Calculated properties

KZnP (P6₃/mmc), (112̄0) surface, 4.0 Å film by r2SCAN+rVV10 → ionisation energy 3.33 eV
In7N2PAs4 (Imm2), neutral P interstitial, 28-atom cell by HSE06 hybrid DFT → calculated gap between the highest occupied and lowest unoccupied levels 0.099 eV, net spin magnetization integrated over the cell 1 μ_B, largest local magnetic moment (spin contribution) 0.142 μ_B
RuNi₃InSi₇ (P1), close pair by PET-MAD-S 1.6 (machine-learned potential) → E(pair) − E(isolated defects) -0.181 eV
InGa₅Sb₆ (P1), lead substituting for indium, 1 in 4 by HSE06 hybrid DFT (remark: doubtful) → ΔE_sub 1.22 eV
TaNb2W4Mo (Pmmm), neutral W-on-Nb antisite, 32-atom cell by r2SCAN+SOC → D(E) averaged from about 0.4 eV below to about 0.4 eV above E_F 0.475 states/eV per atom
La₃CrO (Pm3̄m) by DFT (PBEsol) → second-order elastic constant C44 20.35 GPa, largest local magnetic moment (spin contribution) 3.609 μ_B, Voigt-Reuss-Hill Poisson ratio ν_VRH 0.331, longitudinal sound speed in the polycrystalline material 3.876 km s⁻¹, transverse sound velocity v_t of the polycrystalline aggregate 1.948 km s⁻¹, Θ_D (elastic) 224.0 K
Sr₃Bi₂O (Cmcm), (110) surface, 3.8 Å film by r2SCAN meta-GGA → mean distance to the closest neighbouring atom 2.611 Å, geometric slab thickness excluding atomic radii 3.038 Å, separation of the closest pair of atoms 2.213 Å
NaLi₂LaP₂ (P3̄m1), (112̄0) surface, 6.4 Å film by HSE06 hybrid DFT → mean distance to the closest neighbouring atom 2.614 Å, geometric slab thickness excluding atomic radii 4.852 Å, separation of the closest pair of atoms 2.466 Å
Ba2ZnSi3 (Fmmm), Mg substituting for Zn, 1 in 4 by HSE06 hybrid DFT → D(E) averaged from about 0.4 eV below to about 0.4 eV above E_F 0.365 states/eV per atom
Ba₄SnF₁₀ (I4/m), (100) surface, 9.6 Å film by DFT (PBEsol) → calculated bandgap energy 2.82 eV
Cd₂Hg₄Zn₆Te₅Se₇ (C2) by Stillinger-Weber (force field) → volume 27.6 Å³ per atom
PdNi₅ (P6̄m2), (112̄0) surface, 6.3 Å film by vdW-DF-C09 (remark: doubtful: it includes the strain energy of another functional's geometry) → surface energy 2.69 J m-2
Ti2HfIr2CoGa2 (P-4m2) by OFR2 → D(E) averaged from about 0.4 eV below to about 0.4 eV above E_F 0.725 states/eV per atom
MgY2Rh3 (P-3m1), Ir substituting for Rh (next to 4 Mg and 4 Y), 1 in 18 by r2SCAN+SOC (remark: doubtful: it includes the strain energy of another functional's geometry) → ΔE_sub 0.31 eV
wurtzite-derived BeSiN₂, copper substituting for silicon, 1 in 8 by DD-r2SCANH → calculated maximum bandgap in the neighbourhood of the Fermi energy 4.521 eV, calculated gap between the highest occupied and lowest unoccupied levels 2.670 eV, net spin magnetization integrated over the cell 3 μ_B, largest local magnetic moment (spin contribution) 0.893 μ_B
Zr5Ru4Cu (P4/mmm), (110) surface, 9.1 Å film by PET-OMAD-S (machine-learned potential) → surface energy 1.91 J m-2
Pt₃Ag₂ (P1), neutral missing silver atom (site 3 of 4), 30-atom cell, Pt-rich by HSE06 hybrid DFT (remark: doubtful: it includes the strain energy of another functional's geometry) → formation energy E_f 1.29 eV
GdNbO4 (C2/c), Cu substituting for Nb, 1 in 4 by HISS (remark: doubtful) → calculated maximum bandgap in the neighbourhood of the Fermi energy 2.332 eV [measured: GdNbO4 (C2/c): optical gap = 4.93 eV (from a fit that allows for excitons, at an unstated temperature, by diffuse reflectance, on a powder)]
Pd₅CuSn₂ (Pbam), neutral nitrogen interstitial defect, 32-atom cell, from the pure elements by r2SCAN+D3(BJ)-ATM → formation energy E_f 3.08 eV
Ba₂MgF₆ (P3̄m1), (101̄0) surface, 14.9 Å film by optB88-vdW → ionisation energy 5.98 eV
MgSnP, (101̄1) slab, about 8 Å thick (on the ordered crystal's own axes), with Si for the outermost Sn by r2SCAN meta-GGA → D(E) averaged from about 0.2 eV below to about 0.2 eV above E_F 0.455 states/eV per atom
BaSr5ZrO8 (Immm) by r2SCAN meta-GGA → mean Ba–neighbor distance (6 nearest neighbors) 2.648 Å
LaRhSn₃ (I4mm), neutral missing tin atom (9-fold site), 25-atom cell, from the pure elements by PET-OMAD-S (machine-learned potential) → formation energy E_f 1.55 eV
CaFeSn₃ (I4mm), (100) surface, 9.4 Å film by SCAN+rVV10 → D(E) averaged from about 0.2 eV below to about 0.2 eV above E_F 0.566 states/eV per atom, DOS spin polarization near E_F -16.97 %
Co₃Si₃Ge (Cm) by HSE06 hybrid DFT (remark: doubtful: the cell and its end members may not have kept one structure) → enthalpy of mixing ΔH_mix from the C2/m end members Co₃Ge₄ and Co₃Si₄ -5.190 meV/atom
MgGeO₃ ilmenite by GW (G0W0 from r2SCAN) → calculated bandgap energy 6.91 eV [measured: MgGeO3 (Pbca): optical gap = 5.68 eV (polycrystal, 295 K, diffuse reflectance)]
CaCu₇O₁₂ (Im3̄), neutral hydrogen interstitial defect, 40-atom cell, from the pure elements by MS-B86bl (remark: doubtful: it includes the strain energy of another functional's geometry) → formation energy E_f -0.60 eV
Ta₅Rh₄Pt (P4/mmm) by vdW-DF3-opt1 → D(E) averaged from about 0.2 eV below to about 0.2 eV above E_F 0.726 states/eV per atom
Pd2Al (Pnma), (001) surface, 7.8 Å film by HSE06 hybrid DFT → calculated bandgap energy 0.00 eV
Ti₄In, (010) slab, about 8 Å thick ({001} on the underlying tetragonal axes), with Al for the outermost In by r2SCAN meta-GGA → D(E) averaged from about 0.2 eV below to about 0.2 eV above E_F 0.852 states/eV per atom, DOS spin polarization near E_F 35.63 %, largest local magnetic moment (spin contribution) 1.355 μ_B
Ni₂AgIn (P3̄m1), magnesium substituting for indium (6-fold site), 1 in 9 by HSEsol → D(E) averaged from about 0.4 eV below to about 0.4 eV above E_F 0.445 states/eV per atom
Ag₄Cu₃ (C2/m), (001) surface, 15.1 Å film by r2SCAN meta-GGA → D(E) averaged from about 0.2 eV below to about 0.2 eV above E_F 0.298 states/eV per atom